G0W0 from r²SCAN run on wurtzite ZnO, on the r2SCAN structure finished: calculated E_g = 3.1 eV; vs observed: band gap = 3.44 eV (0 K, direct)
HSE06+SOC run on Cu2 Mo1 Te4 (No. 121) finished: intrinsic Seebeck coefficient along the a axis at 600 K = 311 uV/K, intrinsic Seebeck coefficient along the a axis at 900 K = 248 uV/K, thermoelectric power of the undoped crystal parallel to the c axis at 600 K = 123 uV/K, thermoelectric power of the undoped crystal parallel to the c axis at 900 K = 3 uV/K
r²SCAN run on Cu1 Mg1 Se3 Y1 (No. 11) finished: hole polaron effective mass = 1.6 mₑ
r²SCAN run on Rb3LiOsO4 (C2/c), 189Os Mössbauer spectrum finished: quadrupole coupling eQV_zz at the Os site = 19.89 mm/s, EFG tensor eigenvalue V_zz for Os = 27.9 ×10²¹ V/m², asymmetry parameter of the electric field gradient at Os = 0.30
r²SCAN run on Au1 K2 (No. 140) finished: EFG tensor eigenvalue V_zz for Au = -0.07 ×10²¹ V/m², asymmetry parameter of the electric field gradient at Au = 0.00
HSE06+SOC run on FeP4 (C2221) finished: undoped Seebeck coefficient at 900 K in the density-of-states scattering model = -343 uV/K
r²SCAN+rVV10 with HSE06 band edges run on Bi2O2Se(103) [I4/mmm] grown on AlAs(110) [F-43m] finished: conduction band offset E_c(film) − E_c(substrate) = -1.74 eV
r²SCAN run on rutile-type CrO2 finished: spin wave stiffness D = 378 meV Å², exchange constant A = 11 pJ/m; vs observed: spin stiffness = 112.3 meV Å² (assuming an isotropic stiffness, from the magnetisation by Bloch's law)
r²SCAN run on Ca2 Pt1 Zn3 (No. 194) finished: EFG tensor eigenvalue V_zz for Pt = -17.7 ×10²¹ V/m², asymmetry parameter of the electric field gradient at Pt = 0.00
HSE06 run on Li2 Mg1 Si1 (No. 215), H_i finished: (+1/-1) defect level above the top of the valence band = 0.12 eV, (+1/-1) defect level below the bottom of the conduction band = 0.38 eV
r²SCAN+rVV10 run on I3 Ir1 Te6 (No. 167) finished: EFG tensor eigenvalue V_zz for Ir = -1.04 ×10²¹ V/m², asymmetry parameter of the electric field gradient at Ir = 0.00, Ir quadrupolar coupling magnitude = 20.6 MHz, highest nuclear quadrupole resonance frequency of iridium = 10.3 MHz
r²SCAN+SOC run on Y2MnNi3Ga4 (P-4m2) finished: Mn orbital magnetic moment (spin quantization axis along c) = 0.009 Bohr magnetons, orbital magnetic moment of manganese with spins along the a axis = 0.014 Bohr magnetons
r²SCAN run on Al4 Ir1 Pd3 (No. 146) finished: EFG tensor eigenvalue V_zz for Ir = 0.10 ×10²¹ V/m², asymmetry parameter of the electric field gradient at Ir = 0.00, Ir quadrupolar coupling magnitude = 1.91 MHz, highest nuclear quadrupole resonance frequency of iridium = 0.955 MHz
r²SCAN run on N2 Te1 U2 (No. 139) finished: first-neighbor distance r(U–N) = 2.27 Å, first-neighbor distance r(U–Te) = 3.44 Å
r²SCAN+rVV10 run on Mn3 S4 Se2 (No. 156) finished: elastic modulus c33 = 20.2 GPa
r²SCAN+SOC run on B1 Cr1 Fe1 (No. 189) finished: MAE density = 0.18 MJ/m³, magnetic anisotropy energy (MAE) = 0.016 meV per magnetic atom
r²SCAN+U run on F6 Na1 Ni1 Rb2 (No. 139) finished: VB1–VB2 splitting in the spin channel of the VBM = 0.86 eV
r²SCAN with HSE06 band edges run on TiO2(B), Si_Ti, site 4i at 0.19 0 0.78, in the growth that favours it most finished: energy of defect formation with the Fermi level at the gap centre = 1.14 eV
r²SCAN run on Au1 Ga1 Sn1 (No. 2) finished: EFG tensor eigenvalue V_zz for Au = -7.85 ×10²¹ V/m², asymmetry parameter of the electric field gradient at Au = 0.84, Au quadrupolar coupling magnitude = 104 MHz, highest nuclear quadrupole resonance frequency of gold = 57.6 MHz
r²SCAN run on Ba1 O4 Se1 (No. 88), at 300 K finished: 90% quantile of the κ_L-weighted phonon frequency distribution for a 100 nm grain size = 161 cm⁻¹
r²SCAN run on half-Heusler MgNiSb (F-43m), neutral Sb vacancy, Sb-rich (remark: ends as Ni on Sb's site beside a vacancy of Ni) finished: energy of formation = 3.1 eV
r²SCAN with HSE06 band edges run on Ba1 F5 Ga1 (No. 19), Pr_Ba (remark: 4f levels left out) finished: (+1/-1) defect level above the top of the valence band = 7.23 eV, (+1/-1) defect level below the bottom of the conduction band = 1.31 eV
r²SCAN+SOC run on Ge1 Mn3 Ti2 (No. 194) finished: MAE density = 0.17 MJ/m³, magnetic anisotropy energy (MAE) = 0.031 meV per magnetic atom
HSE06 run on MnCrBr6 (C2/m) finished: calculated E_g = 0.1 eV